Simulation summary

vacancy-ordered double perovskite Cs2TeCl6 (Fm-3m) by HSE06 => calculated least direct gap 3.52 eV, calculated band gap with spin-orbit coupling 3.16 eV, calculated least direct gap with spin-orbit coupling 3.40 eV; vs experiment: optical gap = 3.15 eV (powder, 300 K, UV-vis absorption)
strontium yttrium gallium telluride (Sr2YGaTe5) (Cmc21) by r2SCAN+rVV10 => calculated band gap 0.86 eV
thulium cobalt carbide (TmCoC2) (Amm2) by r2SCAN => interband ε2 (3 eV) 12, interband ε2 (5 eV) 5.4
HgCdAt4 (P-4m2) by HSE06 => calculated least direct gap 1.48 eV, calculated band gap with spin-orbit coupling 0.56 eV, calculated least direct gap with spin-orbit coupling 0.56 eV